Computed values

With LAK, we obtain for the Vac_Mg^{0} defect in rhombohedral MgHgTe2 (R3m) (28-atom cell) a theoretical max. energy gap near E_F of 0.723 eV and a theoretical energy gap between occupied and unoccupied states of 0.000 eV.

Calculations on tetragonal TiAu3 (100) (I4/mmm) (4.3 Å film) with DFT (PBE) yield an E_vac − E_F of 4.92 eV.

Calculations on α-lithium iodate (10-10) (4.7 Å film) with DFT (PBEsol) yield a theoretical band gap E_g of 4.22 eV. Experiment gives bulk LiIO3 (P63) a band gap of 4.37 eV (room-temperature experimental gap).

With DFT-LDA, we obtain for rhombohedral antimony (0001) (R-3m) (11.1 Å film) an E_vac − E_F of 4.70 eV. In experiments on Sb (rhombohedral, R-3m), the work function is 4.6 eV.

Calculations on orthorhombic Ta2WSi6 (001) (C222) (6.5 Å film) with DFT (PBE) yield an E_vac − E_F of 4.05 eV.

Calculations on tetragonal NbWCr2N2 (100) (P4/nmm) (9.0 Å film) with r2SCAN meta-GGA (remark: doubtful) yield an E_vac − E_F of 4.21 eV.

Calculations on Cd2TeSe (P-4m2) with HSE06 hybrid DFT (remark: doubtful: it includes the strain energy of another functional's geometry) yield a mixing energy relative to CdTe and CdSe in the F-43m structure of 15.23 meV per atom.

Calculations on trigonal MgBe3O4 (P3m1) with DFT (PBE) yield a frequency of the lowest Γ-point optical mode (negative values denote imaginary frequencies) of 128.5 cm-1 and a relative permittivity ε_r (electronic contribution, averaged over directions) of 3.125.

Calculations on the Vac_In^{0} defect in rhombohedral InAl4N5 (R3m) (40-atom cell, from the pure elements) with DFT (PBEsol) (remark: doubtful) yield a formation energy of 5.39 eV.

Calculations on wurtzite AlP (P63mc) with r2SCAN meta-GGA yield a lattice parameter a of 3.863 Å and a unit-cell parameter c of 6.342 Å.

Calculations on ZrNb3B8 (P6/mmm) with PET-MAD-S 1.6 (machine-learned potential) yield a Γ-point frequency of the computational cell's topmost phonon branch of 748.6 cm-1 and a mixing energy relative to ZrB2 and NbB2 in the P6/mmm structure of -8.112 meV per atom.

With PET-OMat-S+D3(BJ) (machine-learned potential), we obtain for Ga4In4As3PSb4 (P3m1) a polycrystalline transverse sound velocity of 2.190 km s⁻¹ and a Debye temperature derived from elastic moduli of 238.5 K.